Simulation summary

formula & space group & measured & theory & formation energy per atom [eV per atom] \\
\hline
CaY4W2O12 & C2/m & - & r2SCAN & -3.3 \\
Ba2AlTaO6 & P6_3mc & - & HSE06 & -3.1 \\
W3Ni4Pt2 & Immm & - & revTPSS & -0.2 \\
3R-AgFeO2 & - & - & r2SCAN & -1.1 \\
NiCu2Au13 & I4/mmm & - & r2SCAN & 0.0 \\
Cu2W2O7 & P21/c & - & r2SCAN & -1.7 \\
TlMg3Cd4Zn8Se16 & P-42m & - & HSEsol & -0.9 \\
Nb4N5 & P-4m2 & - & r2SCAN & -1.2 \\
Zr10Ni4Pt6In6Sb3Te & P1 & - & r2SCAN & -0.9 \\
CuInSe2 & C2/c & CuInSe2 (I-42d): formation enthalpy -200 kJ/mol & r²SCAN+rVV10 & -0.5 \\
Sc4SiON2 & P6_3/mmc & - & r2SCAN & -2.1 \\
Ni5Ir2Al5Si3 & R3m & - & r2SCAN & -0.6 \\
TlIn3O3(OH)5F & Cm & - & HSE06+D3 & -1.4 \\
GaAl(BO3)2 & R-3 & - & r²SCAN+rVV10 & -2.7 \\
Co7AsP3 & I4/mmm & - & r2SCAN & -0.4 \\
ordered Sc2Se2.5S0.5 & C2/m & - & r2SCAN & -1.9 \\
Zn2Be2SeS3 & Pmn2_1 & - & r2SCAN & -1.0 \\
Pt6AlPb & I4/mmm & - & r2SCAN & -0.4 \\
Cu7S & P4/nmm & - & r²SCAN+rVV10 & 0.0 \\
Hf5Ti2N8 & C2/m & - & r2SCAN & -1.9 \\
PbCo6F14 & R-3 & - & r²SCAN+U & -2.3 \\
hafnon (HfSiO4) & - & formation enthalpy -2050 kJ/mol (powder, 298 K, drop solution calorimetry) & PBEsol & -3.2 \\
CuGaSeS & I2_12_12_1 & - & r²SCANh & -0.7 \\
HfMnNi4 & F-43m & - & r2SCAN & -0.4 \\